Calculated properties

ordered Ge0.5Si0.5O2 (space group Cmmm, #65) (under uniaxial strain of +1.6% in the [100] direction, other dimensions fixed) was studied in HSE06@PBE, where its calculated direct gap Eg,dir equals 4.871 eV.
A 2D sheet of GaSe (in-plane strain: +0.8%, biaxial) was studied in DFT (PBE), where its ionization energy equals 5.78 eV.
Within DFT-LDA, a 2D sheet of GeSb2SeTe3 (remark: doubtful: the k-points may have missed a band edge, or a crossing of bands) is found to have an ionization energy of 5.25 eV.
In2Al5As5Sb2 (space group R3m, #160) ((0001) in-plane biaxial strain of +2%) was studied in DFT (PBE), where its cell volume per atom equals 27.9 Å³/atom.
Measurements on Zn3P2 (P42/nmc) at ambient pressure find a volume of 18.59 Å³/atom (diffraction). Within DFT (PBE), Zn3P2 (space group Pn-3m) (at 4 GPa) is found to have a cell volume per atom of 17.7 Å³/atom.
BaSnPb2O6 (space group P4/mmm, #123) (lattice parameters set to BaSnZr2O6 values) was studied in DFT (PBEsol), where its calculated band gap Eg equals 0.00 eV.
BaPb3 (space group R-3m, #166) (-2% [0001] uniaxial strain) was studied in DFT-LDA, where its cell volume per atom equals 31.0 Å³/atom.
B2NP (space group R3m, #160) ((11-20) in-plane biaxial strain of -0.8%) was studied in PET-MAD-S 1.6 (machine-learned potential), where its E_strained − E_unstrained equals 1.987 meV atom⁻¹ and its mean in-plane stress (negative in compression) equals -4.567 GPa.
MnCoOS (space group Cm, #8) was studied in DFT (PBE), where its cell volume per atom equals 13.7 Å³/atom.
Within DFT (PBE), Zn4S2SeTe (space group P3m1, #156) is found to have a cell volume per atom of 23.2 Å³/atom.
Within DFT (PBE), Al5C3N (space group P63mc, #186) is found to have a harmonic mean of the directional hole effective masses of 0.905 mₑ.
Within r2SCAN meta-GGA, CaPb2 (space group P63/mmc, #194) ((0001) in-plane biaxial strain of -2%) is found to have a calculated band gap Eg of 0.00 eV.
When unstrained SiC (3C, F-43m) is measured, the static permittivity is 9.6. 3C-SiC (space group F-43m, #216) ((001) in-plane biaxial strain of +0.5%) was studied in DFT (PBEsol), where its static dielectric constant ε0 equals 10.4.
Within PBE+U, Cs3CuCoO4 (space group Cmcm, #63) is found to have a cell volume per atom of 21.3 Å³/atom.
AlBP2 (space group P3m1, #156) (+2% biaxial strain parallel to (0001), zero out-of-plane strain) was studied in DFT (PBEsol), where its electron band mass equals 0.41 mₑ.
TiPb2NbO6 (space group Pmm2) was studied in MACE-MPA-0 (machine-learned potential) (remark: without LO-TO splitting), where its highest-frequency Γ mode without LO–TO splitting equals 566 cm^-1.
Zn2SSe (space group Cm) (+0.5% biaxial strain in the (100) plane) was studied in HSE06@PBE, where its calculated band gap Eg equals 2.75 eV.
Experimentally, SiO2 (P42/mnm) has a highest zone-centre phonon of 966.2 cm⁻¹ (Raman). Within rigid-ion Morse (force field), SiO2 (space group P6222, #180) (remark: without LO-TO splitting) is found to have a highest-frequency Γ mode without LO–TO splitting of 1077 cm^-1.
GeSi3C3Sn (space group Pm, #6) (-0.75% [001] uniaxial strain) was studied in DFT-LDA, where its electronic density of states near the Fermi level (within about 0.4 eV) equals 0.085 states/eV per atom, its E_strained − E_unstrained equals 0.669 meV atom⁻¹ and its uniaxial stress (+ tensile, − compressive) equals -2.228 GPa.
Within DFT (PBE), WS3 (space group Pm-3m) is found to have a bulk modulus K of 95 GPa.
Au3Bi3In2Sn (space group P3m1) (+3% biaxial strain in the (0001) plane) was studied in DFT (PBE), where its lattice constant a equals 4.970 Å, its lattice constant c equals 11.78 Å, its density ρ equals 10.32 g cm⁻³, its average distance from each atom to its closest neighbor equals 2.924 Å, its shortest center-to-vertex distance in the Au coordination polyhedron equals 2.809 Å and its largest Au–ligand distance in the first coordination shell equals 3.123 Å.
Experiment gives MnCoGe (P63/mmc) a = 4.067, c = 5.284 Å (neutron diffraction). MnCoGe (space group P63/mmc, #194) was studied in DFT (PBEsol), where its lattice constant a equals 4.023 Å, its lattice constant c equals 5.022 Å, its density ρ equals 8.801 g cm⁻³, its average distance from each atom to its closest neighbor equals 2.385 Å, its shortest center-to-vertex distance in the Co coordination polyhedron equals 2.322 Å and its largest Co–ligand distance in the first coordination shell equals 2.640 Å.
Within vdW-DF-C09, ZnCu2 (space group I4/mmm) (on the lattice of MgCu2) is found to have an electronic density of states near the Fermi level (within about 0.2 eV) of 0.291 states/eV per atom.
GeSi5C6 (space group P3m1, #156) was studied in HSE06@PBE, where its calculated direct gap Eg,dir equals 4.147 eV.
Measurements on GaSb (F-43m) find a Young's modulus of 85 GPa (polycrystal, 298 K). Measurements on GaSb (phase not stated) find a shear modulus of 34.2 GPa (isotropic average). 2H-GaSb was studied in AM05, where its Hill shear modulus equals 31.14 GPa, its VRH Young's modulus equals 77.25 GPa, its elastic modulus C11 equals 95.27 GPa, its elastic modulus C12 equals 31.72 GPa, its elastic modulus C13 equals 20.53 GPa and its elastic modulus C33 equals 110.3 GPa.
Within DFT (PBEsol), Zr4BNS2 (space group P-3m1, #164) is found to have a cell volume per atom of 15.2 Å³/atom.
TiSSe (space group P3m1, #156) was studied in r2SCAN meta-GGA (remark: doubtful: it includes the strain energy of another functional's geometry), where its ΔHf equals -1.38 eV atom⁻¹.
TaSbO5 (space group I4mm, #107) was studied in DFT (PBE), where its electron band mass equals 0.87 mₑ.
Mg2CdZnO4 (space group Pm) was studied in r2SCAN meta-GGA, where its harmonic mean of the directional hole effective masses equals 0.988 mₑ.
Within PET-OMat-S (machine-learned potential), Al4PAs2Sb (space group Amm2) is found to have a Hill shear modulus of 35.40 GPa, a VRH Young's modulus of 89.51 GPa, a Poisson's ratio (Voigt–Reuss–Hill average) of 0.264, an empirical Vickers hardness estimate of 5.346 GPa, a polycrystalline longitudinal sound velocity of 5.628 km/s and a polycrystalline transverse sound velocity of 3.186 km/s.
bcc Nb was studied in DFT (PBE), where its electronic density of states near the Fermi level (within about 0.2 eV) equals 1.542 states/eV per atom and its average band velocity magnitude at EF equals 5.513 10⁵ m/s.
Within DFT (PBEsol), AuInSn (space group Cm, #8) is found to have a cell volume per atom of 24.6 Å³/atom.